Computed values

With RPBE, we obtain for NbMo (110) (Pm-3m) (9.1 Å thin film) a work function Φ of 3.92 eV. Calculations on ordered Sn$_{0.5}$Ge$_{0.5}$Se (Pmc2$_1$) with HSE06@PBE yield a calculated energy band gap of 0.99 eV. With PBEsol, we obtain for IrCoGeSi (100) (P2$_1$) (13.9 Å thin film) (remark: doubtful: it includes the strain energy of another functional's geometry) a surface energy γ of 1.90 J m-2. Calculations on an isolated sheet of In$_6$Te$_3$SeS$_2$ with HSE06@PBE (remark: doubtful) yield an electron affinity of 3.96 eV. Calculations on KNaPdH$_4$ (I-4m2) with PBE yield an electron effective mass of 0.62 m_0. Calculations on Hf$_3$TaC$_4$ (P4/mmm) with r2SCAN yield an average volume per atom of 12.1 Å^3/atom. With PBE0@PBE, we obtain for an isolated sheet of Zr$_3$S$_4$Se$_2$ (C2/m) (1 monolayer) a calculated minimum direct band gap of 2.518 eV. Calculations on a neutral O interstitial in CdIn2Se4 (P-42m) (28-atom cell, from the pure elements) with PBE yield a formation energy E$_f$ of -0.14 eV. Calculations on ordered CdTe$_{0.25}$Se$_{0.75}$ (P-43m) with Stillinger-Weber (force field) yield an average volume per atom of 29.2 Å^3/atom. Calculations on C substituting for As (next to 1 B) in AlBAs2 (R3m) (1 in 14) with SCAN (remark: doubtful: it includes the strain energy of another functional's geometry) yield a substitution energy of 0.07 eV. With PBEsol, we obtain for InGaAlSb$_2$As (C2) an average volume per atom of 28.6 Å^3/atom. Calculations on an isolated sheet of BiSbTe$_3$ (Cm) (1 monolayer) with PBE+D3(BJ) yield an energy of cleavage of 0.45 J m-2. Calculations on the (010) surface of Ga3InN4 (Cm) (6.6 Å film) with HSE06@PBE yield an electron affinity of 4.23 eV. Calculations on the (11-20) surface of wurtzite MgSe (P63mc) (4.2 Å film) with r2SCAN yield an ionization potential of 6.71 eV. With r2SCAN, we obtain for In$_2$MoO$_6$ (001) (P4$_2$/mnm) (14.4 Å thin film) an electron affinity of 3.28 eV. Calculations on Al$_2$O$_3$ (11-20) (R3m) (6.0 Å thin film) with MACE-MPA-0 (machine-learned potential) yield a surface energy γ of 1.03 J m-2. In experiments on Al2O3 (phase not stated), the mean surface energy is 0.905 J/m² (face). With PBEsol, we obtain for YNbO$_4$ (100) (P2$_1$) (5.1 Å thin film) a surface energy γ of 0.99 J m-2. Calculations on hexagonal Gd$_2$O$_3$ (0001) (P-3m1) (17.5 Å thin film) with HSE06+D3(BJ) yield a largest atomic spin magnetic moment of 6.847 μB. With PBE, we obtain for MgAl (10-10) (R-3m) (9.6 Å thin film) a work function Φ of 3.69 eV. Calculations on Ga substituting for Si (next to 3 Ge, 2 Si and 5 W) in W3GeSi5 (Fmm2) (1 in 15) with r2SCAN yield a D(E) averaged from about 0.4 eV below to about 0.4 eV above E$_F$ of 0.160 states/eV per atom. With PBEsol, we obtain for AuAgSb (P4/nmm) a lattice parameter a of 4.365 Å and a lattice parameter c of 6.498 Å. With r2SCAN, we obtain for Li3SbO4 (I4/mmm) an average volume per atom of 9.1 Å^3/atom. Experimentally, Li3SbO4 (P2/c) has a volume of 9.49 Å³/atom (293 K, diffraction). With r2SCAN, we obtain for neutral oxygen in an interstitial position ($\mathrm{O_{i}}$) in Pb$_3$STe$_2$ (I4/mmm) (30-atom cell, chemical potentials of the pure elements) (remark: doubtful: it includes the strain energy of another functional's geometry) a formation energy E$_f$ of 1.05 eV. With PET-MAD-S 1.6 (machine-learned potential), we obtain for the (100) surface of Hg2MgS2Se (I-4m2) (4.2 Å film) a surface energy γ of 0.29 J m-2.